Calculated properties

With PBEsol, we obtain for InSc₂N₃ in P3̄m1 (under biaxial strain of +2% in the (101̄0) plane, other dimensions fixed) (remark: without LO-TO splitting) a maximum zone-center phonon frequency (no LO-TO splitting) of 601 1/cm.
With SevenNet-0 (machine-learned potential), we obtain for nickel ((001)-plane biaxial strain: -0.75%) an atomic volume of 10.7 A^3/atom. Experimentally, unstrained Ni (Fm-3m) has a volume of 10.94 Å³/atom (293 K, diffraction).